First-principles data

Crystal; Symmetry; Case; Functional; Remark; Result; experiment
Zr5Co3B; P6_3/mcm; -; PBE; -; "lattice constant a 7.781 Å; lattice constant c 5.717 Å"; -
rock-salt InN; Fm-3m; +1.5% biaxial strain in the (001) plane; GFN1-xTB (tight binding); without LO-TO splitting; highest zone-center phonon 274 cm-1; InN (F-43m): highest zone-centre phonon = 457 cm⁻¹ (film, Raman scattering)
Ga2AlNAs2; I-4m2; -; RPBE; -; volume 19.7 Å³/atom; -
Al2NP; P3m1; +1.5% biaxial strain in the (0001) plane; HSE06+D3(BJ); -; computed smallest direct gap 0.339 eV; -
MgGeAs2; P3m1; -; PBEsol; -; formation energy -0.10 eV/atom; -
Zr3TiS5Se3; P3m1; -; rVV10; doubtful: the gap is so narrow that the bands may be inverted; electron effective mass 0.90 m_e; -
NbW3Si8; Cmmm; +1% uniaxial strain along [010]; PBEsol; -; "lattice constant a 4.540 Å; lattice constant b 7.982 Å; lattice constant c 9.070 Å; density 8.780 g/cm³; mean distance to the nearest neighbour 2.619 Å; shortest distance from Si to its first shell of neighbours 2.605 Å"; -
ScInN2; R-3m; biaxially strained by -2% in the (0001) plane; LAK; -; volume 12.0 Å³/atom; -
In4P3As; R3m; under +3.38% shear between [1-100] and [0001]; GFN1-xTB (tight binding); -; "energy relative to the unstrained cell 1.846 meV/atom; shear stress 0.661 GPa"; -
In3GaH12; R-3m; -; HSE06@PBE; -; computed smallest direct gap 2.742 eV; -
HfSi5Ge6; C2; -; HSE06@PBE; -; computed smallest direct gap 1.082 eV; -
CaPb3; Pm-3m; -; AM05; without LO-TO splitting; highest zone-center phonon 153 cm-1; -
Zn2TiSiO6; P4/mmm; -; SevenNet-l3i5 (machine-learned potential); -; bulk modulus 210 GPa; -
alpha-NaVO3; -; biaxially strained by -2% in the (001) plane; r²SCANh; -; computed smallest direct gap 4.406 eV; unstrained NaVO3 (C2/c): band gap = 3.1 eV (powder, 295 K, diffuse reflectance)
WCrP2Cl2; P-6m2; P = 1 GPa; rev-vdW-DF2; -; change in volume -1.641 %; -
Sb4As3I3; Cm; +4.5% uniaxial strain along [001]; PBE+D3(BJ); -; "lattice constant a 20.60 Å; lattice constant b 4.036 Å; lattice constant c 7.370 Å; density 5.950 g/cm³; mean distance to the nearest neighbour 2.866 Å; shortest distance from I to its first shell of neighbours 3.063 Å"; -